First-principles data

Li2InGaSe4 (I-4), neutral Ga-on-Li antisite defect (Ga_Li) (site 1 of 2), 40 atoms per supercell by HSE06 → computed largest E_g near the Fermi energy 1.658 eV, computed HOMO-LUMO gap 1.239 eV
NaInTiF6 (P312), neutral O interstitial defect (O_i), 27 atoms per supercell by RS-DDH → computed largest E_g near the Fermi energy 5.205 eV, computed HOMO-LUMO gap 5.205 eV
LaYCu2O2Te2 (P4mm), substitutional P impurity at the Te site (P_Te) (site 2 of 2), on 1 of 8 sublattice sites by PBEsol → computed largest E_g near the Fermi energy 1.092 eV, computed HOMO-LUMO gap 0.000 eV
Si13C (Imm2) by HSEsol → computed largest E_g near the Fermi energy 0.385 eV, computed HOMO-LUMO gap 0.385 eV
GaAlS3 (R32), substitutional Se impurity at the S site (Se_S) (site 1 of 2), on 1 of 24 sublattice sites by PBEsol → computed largest E_g near the Fermi energy 1.288 eV, computed HOMO-LUMO gap 1.288 eV
lithium cyanide (LiCN) (Pnma) by HSE06 → computed largest E_g near the Fermi energy 7.420 eV, computed HOMO-LUMO gap 7.420 eV
orthorhombic BeSiN2 (Pna21), Bi substituting for Si, 1 in 16 by PBEsol (remark: doubtful: the cell isn't fully relaxed) → computed largest E_g near the Fermi energy 2.236 eV, computed HOMO-LUMO gap 0.325 eV
CsAg2Br3 (Cmcm) by HSE06@PBE → computed largest E_g near the Fermi energy 3.322 eV, computed HOMO-LUMO gap 3.322 eV
Tl2MnCl2Br4 (I4/mmm) by HSE06 (remark: doubtful) → computed largest E_g near the Fermi energy 1.044 eV
Mg2IrInO6 (R3), substitutional Ni impurity at the Ir site (Ni_Ir), on 1 of 4 sublattice sites by r²SCAN+rVV10 (remark: not the ground state) → computed largest E_g near the Fermi energy 0.231 eV, computed HOMO-LUMO gap 0.000 eV
Sn3Ge12Si (P3m1) by M11 (remark: doubtful) → computed largest E_g near the Fermi energy 2.644 eV, computed HOMO-LUMO gap 2.644 eV
TiSi3C4 (Amm2), substitutional Nb impurity at the Ti site (Nb_Ti), on 1 of 6 sublattice sites by PBEsol → computed largest E_g near the Fermi energy 1.351 eV, computed HOMO-LUMO gap 0.000 eV
MgAu2F8 (P2_1/c) by HISS → computed largest E_g near the Fermi energy 5.584 eV, computed HOMO-LUMO gap 5.584 eV
Cd3Zn2S3Te2 (I-4m2), neutral Zn vacancy, 30-atom cell by PBEsol+D3(BJ) → computed largest E_g near the Fermi energy 0.600 eV, computed HOMO-LUMO gap 0.000 eV
dipotassium pentaselenide (K2Se5) (C2/m), neutral Se-site vacancy (V_Se) (5-fold site), 28 atoms per supercell by HSE06 → computed largest E_g near the Fermi energy 1.604 eV, computed HOMO-LUMO gap 1.604 eV
Hf3Pd4Bi2Sb2 (Fmm2) by HSE06 → computed largest E_g near the Fermi energy 0.511 eV, computed HOMO-LUMO gap 0.511 eV
HfSnO4 (I-4m2), substitutional Nb impurity at the Hf site (Nb_Hf), on 1 of 5 sublattice sites by HSE06 → computed largest E_g near the Fermi energy 4.561 eV, computed HOMO-LUMO gap 0.000 eV
NaScP2S6 (Fdd2), substitutional I impurity at the S site (I_S) (site 2 of 3), on 1 of 24 sublattice sites by RS-DDH (remark: doubtful) → computed largest E_g near the Fermi energy 1.980 eV
GeSi5 (Pm), Al substituting for Ge, 1 in 8 by r²SCAN+rVV10+SOC → computed largest E_g near the Fermi energy 0.389 eV, computed HOMO-LUMO gap 0.000 eV
Sc3In2Al3N8 (P2/m), neutral N interstitial, 32-atom cell by HSE06 (remark: doubtful) → computed largest E_g near the Fermi energy 1.036 eV
Na2UTe2O10 (C2/m), neutral interstitial Na (Na_i), 30 atoms per supercell by HSE06 (remark: doubtful: the run may have ended in a false, metastable or unconverged electronic or spin state) → computed largest E_g near the Fermi energy 3.276 eV, computed HOMO-LUMO gap 0.000 eV, total spin magnetic moment of the cell 0.000 Bohr magnetons, highest spin magnetic moment among all atomic sites 0.002 Bohr magnetons
Zn2STe (R3m), neutral S-site vacancy (V_S), 28 atoms per supercell by PBEsol → computed largest E_g near the Fermi energy 0.869 eV, computed HOMO-LUMO gap 0.869 eV [measured: undoped ZnS0.5Te0.5 (alloy): band gap 2.36 eV]
hexagonal cadmium monosulfide, substitutional Ti impurity at the Cd site (Ti_Cd), x_Ti = 5.56% by HSE06 (remark: doubtful: the run may have ended in a false, metastable or unconverged electronic or spin state) → computed largest E_g near the Fermi energy 1.707 eV, total spin magnetic moment of the cell 2 Bohr magnetons, highest spin magnetic moment among all atomic sites 0.849 Bohr magnetons [measured: undoped CdS (wurtzite, P63mc): band gap 2.42 eV (at Γ)]
delafossite copper indium oxide (R-3m), substitutional S impurity at the O site (S_O), on 1 of 14 sublattice sites by r²SCAN+rVV10 → computed largest E_g near the Fermi energy 0.751 eV, computed HOMO-LUMO gap 0.751 eV
AuO (I41/a) by DD-RSH-CAM → computed largest E_g near the Fermi energy 1.414 eV, computed HOMO-LUMO gap 1.414 eV
Rb2PtC4N4 (Imma), substitutional As impurity at the N site (As_N) (2-fold site), on 1 of 16 sublattice sites by HSE06 → computed largest E_g near the Fermi energy 3.517 eV, computed HOMO-LUMO gap 3.517 eV
CaMg2Ti2O7 (Imm2) by HSE06 → computed largest E_g near the Fermi energy 4.070 eV, computed HOMO-LUMO gap 4.070 eV
WMoS4 (P-6m2), substitutional Te impurity at the S site (Te_S) (next to 3 Mo), on 1 of 16 sublattice sites by HSE12 → computed largest E_g near the Fermi energy 1.592 eV, computed HOMO-LUMO gap 1.592 eV [measured: undoped WMoS4 (alloy, P63/mmc): band gap 1.4 eV (photoluminescence at ambient conditions)]
Ba3SiO5 (I4/mcm), Cd substituting for Si, 1 in 4 by HSE06 → computed largest E_g near the Fermi energy 3.389 eV, computed HOMO-LUMO gap 1.368 eV, total spin magnetic moment of the cell 2 Bohr magnetons, highest spin magnetic moment among all atomic sites 0.819 Bohr magnetons
Cd2SeTe (Pmm2) by HSE06 → computed largest E_g near the Fermi energy 1.316 eV, computed HOMO-LUMO gap 1.316 eV
Sr8AuP5 (I-4), neutral Sr vacancy (site 2 of 2), 28-atom cell by PBEsol → computed largest E_g near the Fermi energy 0.832 eV, computed HOMO-LUMO gap 0.000 eV
Pb2SeTe (P2/m) by DD-r²SCANH (remark: doubtful: the cells may differ in a second way, such as a distortion that only some of them made, so their differences needn't come from the stated change) → computed largest E_g near the Fermi energy 0.906 eV [measured: PbSe0.5Te0.5 (alloy, Fm-3m): band gap 0.3 eV (300 K, optical gap)]